Computed values

r²SCAN run on defect chalcopyrite cadmium selenogallate finished: atomic volume = 26 A^3/atom [expt.: volume = 25.28 Å³/atom (diffraction)]
r2SCANh run on CuAlTeS [Cc] finished: atomic volume = 22 A^3/atom
r2SCAN+rVV10 run on Cs₃BiO₃ [P2₁3] finished: atomic volume = 27 A^3/atom
r²SCAN run on MgHfB₄ [Immm] finished: atomic volume = 10 A^3/atom
r2SCAN+rVV10 run on Pb2SnO4 [Pbam] finished: atomic volume = 17 A^3/atom
r²SCAN run on TaV₂ Laves phase [Fd3̄m] finished: atomic volume = 15 A^3/atom [expt.: volume = 15.29 Å³/atom (diffraction)]
r²SCAN run on terbium monosulfide (TbS) [Fm3̄m] finished: atomic volume = 21 A^3/atom [expt.: volume = 20.98 Å³/atom (diffraction)]
r2SCAN+rVV10 run on CuZn2GaS4 [I-42m] finished: atomic volume = 19 A^3/atom [expt.: volume = 19.03 Å³/atom (299 K, diffraction)]
r²SCAN run on YCu₂Ge₂ [I4/mmm] finished: atomic volume = 17 A^3/atom
r2SCAN+U run on RbCrF₆ [R3̄] finished: atomic volume = 15 A^3/atom
r²SCAN run on Sn₅Te₆ [R3̄m] finished: atomic volume = 33 A^3/atom
r2SCAN+rVV10 run on Cu₂ZnSnTe₂Se₂ [C2] finished: atomic volume = 25 A^3/atom
r2SCAN+rVV10 run on CaIn2Bi [P4/nmm] finished: atomic volume = 30 A^3/atom
r²SCAN run on YSc2O4 [Pm] finished: atomic volume = 12 A^3/atom
r²SCAN run on Ba₂CdGe₃ [Fmmm] finished: atomic volume = 29 A^3/atom
r²SCAN run on HfZr₅Zn₄ [P4/mmm] finished: atomic volume = 19 A^3/atom
r²SCAN run on theta-copper dialuminide [I4/mcm] finished: atomic volume = 14 A^3/atom [expt.: volume = 14.96 Å³/atom (diffraction)]
HSE run on CuGeAsSe [Pca2₁] finished: atomic volume = 22 A^3/atom
r²SCAN run on BaZnOTe [R3m] finished: atomic volume = 26 A^3/atom
HSE run on La₃Au₃Bi₄ [I4̄3d] finished: atomic volume = 28 A^3/atom
r²SCAN run on TcFe₅ [P3̄m1] finished: atomic volume = 12 A^3/atom
r2SCAN+U run on Ga₂UO₆ [P3̄1m] finished: atomic volume = 11 A^3/atom
r²SCAN run on stannic selenite (Sn(SeO₃)₂) [P2₁/c] finished: atomic volume = 17 A^3/atom
r2SCAN+rVV10 run on LaRu₂Ge₂ [I4/mmm] finished: atomic volume = 19 A^3/atom
HSE run on LuTiSbO₆ [P312] finished: atomic volume = 12 A^3/atom
r²SCAN run on LuBi₃O₆ [R3̄] finished: atomic volume = 17 A^3/atom
r²SCAN run on langasite-type lanthanum gallium germanate finished: atomic volume = 13 A^3/atom
r2SCAN+rVV10 run on Bi2SbSe4 [C2/m] finished: atomic volume = 30 A^3/atom
r2SCANh run on Ag2HgSiTe2Se2 [C2] finished: atomic volume = 29 A^3/atom
r²SCAN run on Tb7NiI12 [R-3] finished: atomic volume = 37 A^3/atom
r²SCAN run on BaIn₂O₄ [P6₃] finished: atomic volume = 18 A^3/atom [expt.: BaIn2O4 (P21/c): volume = 14.68 Å³/atom (diffraction)]
GGA-PBEsol run on Nb₂BN [Cmcm] finished: atomic volume = 11 A^3/atom